SbSI (Pnma): calculated and measured properties

Volume
- experiment: 29.73 Å³/atom (diffraction)
- calculated, PBE+D3: 30.51 Å³/atom
- calculated, PET-MAD-S 1.6+D3(BJ) (machine-learned potential): 29.97 Å³/atom
- calculated, PET-OMAD-S+D3(BJ) (machine-learned potential): 26.3 Å³/atom
- calculated, r²SCAN: 31.87 Å³/atom
- calculated, LDA: 27.05 Å³/atom
- calculated, r2SCAN+rVV10: 32.68 Å³/atom
- calculated, GGA-PBE: 34.12 Å³/atom
- calculated, MACE-MPA-0+D3(BJ) (machine-learned potential): 29.75 Å³/atom
- calculated, optB86b-vdW: 32.42 Å³/atom
- calculated, SevenNet-0+D3(BJ) (machine-learned potential): 28.94 Å³/atom
- calculated, PBE+D3(BJ): 28.8 Å³/atom
- calculated, HSE06+D3: 27.78 Å³/atom
- calculated, PET-OMat-S+D3(BJ) (machine-learned potential): 28.88 Å³/atom